SevenNet-0 (machine-learned potential) predicts that Hf3 O8 Si1 (I-42m) has a formation energy per atom of -3.35 eV per atom.

When Cu1 Y1 (Pm-3m) is measured, the formation enthalpy is -39 kJ/mol. DFT-PBEsol gives Cu1 Y1 (P63/mmc) a formation energy per atom of -0.07 eV per atom.

DFT (LDA) predicts that S2 Se5 Te1 Ti4 (P3m1) has a formation energy per atom of -1.19 eV per atom.

MS0 predicts that Be3Hg2ZnS6 (P3m1) has a formation energy per atom of -0.67 eV per atom.

DFT (LDA) gives Al1 Ga1 Ti2 (Fm-3m) a formation energy per atom of -0.32 eV per atom.

SevenNet-l3i5 (machine-learned potential) predicts that Cu1 Na1 O4 Sc2 (R-3m) (2/2 superlattice) has a formation energy per atom of -2.49 eV per atom.

PET-OMat-S (machine-learned potential) gives Hf3TiC2Ge2 (P3m1) a formation energy per atom of -0.83 eV per atom.

MACE-MPA-0 (machine-learned potential) predicts that Cd1 Te2 Zn1 (R3m) has a formation energy per atom of -0.48 eV per atom.

DFT-PBEsol gives Al1 B1 O4 Zn1 (I-4) a formation energy per atom of -2.41 eV per atom.

DFT (r2SCAN) gives Ba4SbBiO (I4mm) a formation energy per atom of -1.75 eV per atom.

MACE-MPA-0+D3(BJ) (machine-learned potential) predicts that Al2 Cl2 S1 Se1 (P-1) has a formation energy per atom of -1.33 eV per atom.

hybrid DFT (HSE06) predicts that Cu2 Pt1 Zn3 Zr3 (P-62m) (remark: doubtful: it includes the strain energy of another functional's geometry) has a formation energy per atom of -0.41 eV per atom.

DFT (LDA) gives Ti4PdAg (Cmmm) a formation energy per atom of -0.26 eV per atom.

PET-OMat-S (machine-learned potential) predicts that Sn3HgS4 (Cmmm) has a formation energy per atom of -0.31 eV per atom.

r²SCAN+SOC predicts that Cd2 Mg1 Pb1 S1 Se3 (Pm) has a formation energy per atom of -0.82 eV per atom.

DFT (r2SCAN) predicts that Ga1 In6 N8 Sc1 (P3m1) has a formation energy per atom of -0.36 eV per atom.